DFT results

formula, space group, system, method, remark, result, measured
tetragonal O3PbTi, P4mm, +0.75% strain applied along the [110] axis, r²SCAN, -, volume 13.0 Å³/atom, "unstrained O3PbTi (P4mm): volume 12.62 Å³/atom (298 K, diffraction)"
rhombohedral ordered Sc0.25Al0.75N, R3m, "(0001) in-plane biaxial strain of +1.5%, no out-of-plane cell relaxation", r²SCAN, -, "energy relative to the unstrained cell 7.163 meV/atom; mean in-plane stress, positive in tension 6.510 GPa", -
rhombohedral AlGeTe, R-3m, -, PET-OMat-S+D3(BJ) (machine-learned potential), without LO-TO splitting, highest zone-center phonon frequency 396 cm-1, -
cubic CoGeSi, F-43m, -, PBEsol+DMFT, -, largest lasting moment of a d shell in the paramagnet 0.052 μB; largest instantaneous moment of a d shell 1.300 μB; mass enhancement of the quasiparticles 1.138, -
ScN, P-6m2, -, r²SCAN, -, theoretical band gap 0.19 eV, ScN (Fm-3m): band gap 0.9 eV
triclinic Al2BaSe6Si, P1, +2.4% biaxial strain parallel to (010), HSE, -, theoretical band gap 3.48 eV, -
MgZn2S2Se, I-4m2, +2.25% shear strain between [110] and [001], PBE0, -, theoretical smallest direct gap 3.740 eV; energy relative to the unstrained cell 1.327 meV/atom; shear stress 0.861 GPa, -
orthorhombic Br3ClCuRb2, Amm2, -, r2SCAN+rVV10, not the ground state; doubtful, mean electron effective mass 1.28 m_e, -
orthorhombic CaMg2S3, Immm, -, GGA-PBEsol, -, static dielectric constant 16.7, -
orthorhombic BaCo2Sb2, Fmmm, -, GGA-PBEsol, -, density of states within about 0.4 eV of the Fermi level 0.794 states/eV per atom; spin polarisation near the Fermi level -13.41 %; largest spin moment on one atom 0.852 μB, -
ScSb3Se4S2, Pm, -, rVV10, -, formation energy -0.68 eV/atom, -
tetragonal Cu3Sc3Se8Si, P-4, "(001) in-plane biaxial strain of -3.6%, no out-of-plane cell relaxation", HSE, -, mean distance to the nearest neighbour 2.387 Å; shortest distance from Cu to its first shell of neighbours 2.400 Å; longest distance from Cu to its first shell of neighbours 2.422 Å, -